Computed values

Crystal & Symmetry & Case & Functional & Result & experimental value \\
\hline
Mo$_{2}$TaO$_{8}$ & P-3m1 & - & rev-vdW-DF2 & formation energy -2.33 eV/atom & - \\
chalcopyrite silver gallium diselenide & I-42d & at 2 GPa & GGA-PBEsol & calculated smallest direct gap 0.309 eV & AgGaSe2 (I-42d) at ambient pressure: band gap 1.8 eV (powder, optical band gap) \\
Cd$_{4}$BeTe$_{5}$ & I-4 & - & r²SCAN & bulk modulus 44 GPa & - \\
FeNi$_{3}$ & P6$_{3}$/mmc & - & HSE & calculated band gap 0.00 eV & - \\